CdTl2SiSe4 (I-42m): calculated and measured properties

Lattice constant c: calculated: HSE06 6.731 Å | measured: 6.646 Å (polycrystal, powder X-ray diffraction)
Lattice constant a: calculated: HSE06 8.144 Å | measured: 8.02 Å (polycrystal, powder X-ray diffraction)